Calculated properties

Crystal  Space group  System  measured  Theory  Remark  Result
LiUNbO6  P21/c  at 300 K  -  r²SCAN  -  phonon thermal conductivity 3.4 W/(m K); isotopically pure κph 3.4 W/(m K); lattice thermal conductivity including grain-boundary scattering (100 nm grains) 2.6 W/(m K); lattice thermal diffusivity 1.4 mm²/s; isochoric volumetric heat capacity 2.35 MJ/(m³ K); mode-heat-capacity-weighted average anharmonic linewidth as a percentage of frequency 3.6
Mg₂CrV₃O₈  R3̄, rhombohedral  at 300 K  -  r²SCAN+U  -  phonon thermal conductivity 32 W/(m K); isotopically pure κph 33 W/(m K); lattice thermal conductivity including grain-boundary scattering (100 nm grains) 14 W/(m K); lattice thermal diffusivity 11 mm²/s; isochoric volumetric heat capacity 2.85 MJ/(m³ K); mode-heat-capacity-weighted average anharmonic linewidth as a percentage of frequency 0.73
iron metagermanate clinopyroxene  -  at 300 K  -  r²SCAN+U  -  phonon thermal conductivity 7.4 W/(m K); isotopically pure κph 7.5 W/(m K); lattice thermal conductivity including grain-boundary scattering (100 nm grains) 4.8 W/(m K); lattice thermal diffusivity 2.7 mm²/s; isochoric volumetric heat capacity 2.70 MJ/(m³ K); mode-heat-capacity-weighted average anharmonic linewidth as a percentage of frequency 1.7
silver diphosphide  P2₁/c, monoclinic  at 300 K  thermal conductivity 1.2 W/(m K) (polycrystal, 295 K, less the electrons' part, lattice part of the measured thermal conductivity)  r²SCAN  -  phonon thermal conductivity 1.2 W/(m K); isotopically pure κph 1.2 W/(m K); lattice thermal conductivity including grain-boundary scattering (100 nm grains) 0.97 W/(m K); lattice thermal diffusivity 0.63 mm²/s; isochoric volumetric heat capacity 1.92 MJ/(m³ K); mode-heat-capacity-weighted average anharmonic linewidth as a percentage of frequency 3.2
olivine-type NaErGeO₄  -  at 300 K  -  r²SCAN  -  phonon thermal conductivity 4.8 W/(m K); isotopically pure κph 4.9 W/(m K); lattice thermal conductivity including grain-boundary scattering (100 nm grains) 3.2 W/(m K); lattice thermal diffusivity 2.0 mm²/s; isochoric volumetric heat capacity 2.38 MJ/(m³ K); mode-heat-capacity-weighted average anharmonic linewidth as a percentage of frequency 2.0
NiScGaO₄  Imma, orthorhombic  at 600 K  -  r²SCAN+U  -  phonon thermal conductivity 13 W/(m K); isotopically pure κph 13 W/(m K); lattice thermal conductivity including grain-boundary scattering (100 nm grains) 7.1 W/(m K); lattice thermal diffusivity 3.6 mm²/s; isochoric volumetric heat capacity 3.55 MJ/(m³ K); mode-heat-capacity-weighted average anharmonic linewidth as a percentage of frequency 2.7
CuIn2S4  I-4  at 300 K  -  r²SCAN  metallic, and in good metals electrons carry most of the heat; the lattice part leaves out scattering by electrons, so may be too high  lattice thermal conductivity along the a axis 3.3 W/(m K); b-axis lattice thermal conductivity 3.3 W/(m K); κL along c 4.5 W/(m K)
GaAl4Sb5  Imm2  at 600 K  -  r²SCAN+rVV10  -  phonon thermal conductivity 16 W/(m K); isotopically pure κph 16 W/(m K); lattice thermal conductivity including grain-boundary scattering (100 nm grains) 5.7 W/(m K); lattice thermal diffusivity 11 mm²/s; isochoric volumetric heat capacity 1.40 MJ/(m³ K); mode-heat-capacity-weighted average anharmonic linewidth as a percentage of frequency 0.99